Computed values

Calculations on macedonite (PbTiO3) with PBEsol (remark: without LO-TO splitting) yield a maximum zone-center phonon frequency (no LO-TO splitting) of 659 cm-1. Experimentally, PbTiO3 (P4mm) has a highest zone-centre phonon of 626.8 cm⁻¹ (tetragonal perovskite, ceramic, 300 K, unpolarised Raman).
Calculations on Pb4Zr2Sb2O13 (space group Imm2) (-1.2% uniaxial strain along [100]) with r²SCAN yield a me* of 0.36 mₑ.
Calculations on Ag1 Au1 Cl6 Cs2 (space group Fm-3m) with LAK (remark: doubtful: it includes the strain energy of another functional's geometry) yield a ΔHf of -1.36 eV/atom.
Calculations on Cu1 In1 Sn2 (space group P-6m2) with MACE-MPA-0 (machine-learned potential) yield a C44 of 17.39 GPa, a Poisson's ratio (Voigt–Reuss–Hill average) of 0.386, a polycrystalline longitudinal sound velocity of 3.007 km s⁻¹, a shear sound speed (polycrystalline) of 1.294 km s⁻¹ and a θD from elastic constants of 150.0 K.
Calculations on BP (space group P-6m2) with r2SCAN+rVV10 yield a bulk modulus of 71 GPa. In the lab, BP (zinc blende, F-43m) shows a bulk modulus of 173 GPa (elastic measurements).
Calculations on RuCo3Si8 (space group Cmmm) with PBE+rVV10L (remark: doubtful: it includes the strain energy of another functional's geometry) yield a ΔHf of -0.42 eV/atom.
Calculations on ScAlO3 (space group R3c) (+2% uniaxial strain along [1-100]) with PBEsol yield a hole effective mass (harmonic mean over directions) of 1.040 mₑ, a strain energy of 3.326 meV/atom and an applied uniaxial stress (σ > 0 for tension) of 5.473 GPa.
Calculations on tetragonal BeSO4 with GW (G0W0 from PBE) yield a calculated energy band gap of 10.18 eV.
With PBEsol, we obtain for Bi2 Ni2 Sr1 Ti1 (space group R3m) (remark: doubtful) a D(E) averaged from about 0.2 eV below to about 0.2 eV above EF of 0.270 states/eV per atom.
With PET-OMAD-S (machine-learned potential), we obtain for TaNbP2 (space group Imm2) a bulk modulus of 189 GPa.
With PET-OMat-S (machine-learned potential), we obtain for PdAg3 (space group I4/mmm) (+3% uniaxial strain along [001], other dimensions held) (remark: without LO-TO splitting) a maximum zone-center phonon frequency (no LO-TO splitting) of 157 cm-1.
Calculations on O6 Sc2 Sn1 Zn1 (space group P-6m2) (under an applied pressure of 8 GPa) with PBEsol yield a cell parameter a of 3.443 Å, a length of lattice vector c of 11.16 Å, a density ρ of 5.362 g/cm3, an average nearest-neighbor distance of 1.982 Å, a shortest bond length from Sc to its first coordination sphere of 2.041 Å and a maximum first-shell bond length around scandium of 2.041 Å.
With PBEsol, we obtain for O4 Si1 Sn1 (space group Cmmm) ((001) in-plane biaxial strain of -1%) a calculated energy band gap of 2.24 eV.
Calculations on Mg1 Pb1 (space group P4/mmm) ((001) in-plane biaxial strain of +3.6%) with r2SCAN+D3(BJ) (remark: doubtful: it relaxed to a cell whose proportions differ from the given one's by over 8%) yield a D(E) averaged from about 0.2 eV below to about 0.2 eV above EF of 0.393 states/eV per atom, an average Fermi velocity of 13.41 10⁵ m/s, a strain energy of 15.31 meV/atom and an avg. in-plane stress (+ = tension) of 1.651 GPa.
Calculations on a sheet of Bi2 Ge1 Se1 Te3 with revPBE (remark: doubtful) yield an E_vac − E_CBM of 5.10 eV.
With LDA, we obtain for Mn1 Mo1 O4 (space group Cmmm) a net spin moment of 0.37 μ_B/atom.
Calculations on Hf1 Pd1 Si1 Zr1 (space group Pm) with rev-vdW-DF2 yield a calculated energy band gap of 0.00 eV.
Calculations on Sn3Si7 (space group R3m) (-0.8% biaxial strain in the (0001) plane) with PBEsol yield an average volume per atom of 23.8 Å³ per atom.
Calculations on Al2 As3 In1 (space group Imm2) with r²SCAN yield a Voigt–Reuss–Hill shear modulus of 38.99 GPa and a Hill-averaged Young's modulus of 98.55 GPa.
With PBE, we obtain for Al1 Cd4 Sr5 (space group P4/mmm) a calculated energy band gap of 0.00 eV.
With PBE, we obtain for Co1 Na5 O2 S1 (space group P4/mmm) a maximum atom-resolved spin moment of 1.757 Bohr magnetons.
Calculations on Cr1 N4 Nb3 (space group C2/m) with MACE-MPA-0 (machine-learned potential) (remark: not the ground state) yield an average volume per atom of 10.5 Å³ per atom.
With PBE, we obtain for H1 Na1 O4 Se1 (space group P2_1/c) an average volume per atom of 13.9 Å³ per atom. Experimentally, it has a volume of 13.01 Å³/atom (diffraction).
With HSE06, we obtain for a sheet of Ga1 In1 Se2 (under an in-plane biaxial strain of +0.75%) a calculated minimum direct band gap of 2.159 eV.
Calculations on N1 V1 (space group P6_3/mmc) ((0001) in-plane biaxial strain of -0.5%) with PBEsol (remark: without LO-TO splitting) yield a maximum zone-center phonon frequency (no LO-TO splitting) of 723 cm-1.
With PBE+D3(BJ), we obtain for Mo2 S1 Se3 (space group P-6m2) ((0001) in-plane biaxial strain of -0.5%) an average volume per atom of 18.9 Å³ per atom.
With MACE-MPA-0 (machine-learned potential), we obtain for a sheet of Sb (+1% biaxial strain in its plane) a strain energy of 1.683 meV/atom and a mean in-plane stress (σxx + σyy)/2 (negative in compression) of 0.489 N/m.
With PBE, we obtain for a sheet of C (uniaxial ε = +1.5% along the shortest lattice translation) a lowest zone-centre optic mode frequency (negative when imaginary) of 870.9 cm-1.
Calculations on C4 Pb1 Si7 (space group P3m1) with LDA (remark: doubtful: it includes the strain energy of another functional's geometry) yield a ΔHf of 0.14 eV/atom.
Calculations on C2 Ge1 Sn3 (space group P3m1) with MACE-MPA-0 (machine-learned potential) yield a C11 of 108.7 GPa, a C12 of 59.29 GPa, a C13 of 57.06 GPa, a C33 of 109.4 GPa and a C44 of -12.91 GPa.
With LDA, we obtain for HgS (space group P3221) (remark: doubtful: it relaxed to a cell whose proportions differ from the given one's by over 8%; without LO-TO splitting) a maximum zone-center phonon frequency (no LO-TO splitting) of 313 cm-1. In the lab, it shows a highest zone-centre phonon of 347.6 cm⁻¹ (cinnabar, powder, Raman spectroscopy).
Calculations on Cd1 Hg1 Te2 (space group R3m) with r2SCAN+D3(BJ)-ATM+SOC yield an average volume per atom of 34.7 Å³ per atom.